Calculated properties

G₀W₀@HSE06 predicts that stannite-type Cu2CdSnSe4 (HSE06-optimized structure) has a calculated electronic band gap of 0.93 eV. Experiment gives Cu2CdSnSe4 (I-42m) a band gap of 0.94 eV (stannite, 300 K, direct, average or recommended value).
hybrid DFT (HSE06) gives LiV2Br8 [C2/m] a calculated electronic band gap of 0.21 eV.
hybrid DFT (HSE06) gives Fr2CoCl5 [I4mm] a calculated electronic band gap of 1.71 eV.
hybrid DFT (HSE06) predicts that Cu3GeF8 [C222] has a calculated electronic band gap of 0.19 eV.
GW (G₀W₀@r2SCAN) predicts that Ag3Cu3P2S8 [P1] has a calculated electronic band gap of 2.35 eV. In the lab, Ag1.5Cu1.5PS4 (alloy, Pmn21) shows a band gap of 2.37 eV (diffuse reflectance).
evGW0 predicts that karrooite (MgTi2O5) (geometry: r2SCAN) has a calculated electronic band gap of 5.20 eV. When it is measured, the band gap is 3.4 eV (pseudobrookite).
hybrid DFT (HSE06) predicts that La6RhBr10 [P-1] has a calculated electronic band gap of 0.55 eV.
GW (G₀W₀@r2SCAN) predicts that V2WO6 [P42/mnm] has a calculated electronic band gap of 0.62 eV.
hybrid DFT (HSE06) predicts that NaCu4F8 [C2/m] has a calculated electronic band gap of 0.20 eV.
GW (G₀W₀@r2SCAN) predicts that FeSi4P4 [P1] has a calculated electronic band gap of 1.41 eV. In the lab, it shows a band gap of 1.18 eV (powder, diffuse reflectance).
GW (G₀W₀@HSE06) gives stannite Cu2ZnGeSe4 [I-42m] a calculated electronic band gap of 1.12 eV. In the lab, Cu2ZnGeSe4 (phase not stated) shows a band gap of 1.6 eV (direct).
GW (G₀W₀@r2SCAN) predicts that YZn3N3 [P63/mmc] has a calculated electronic band gap of 2.02 eV.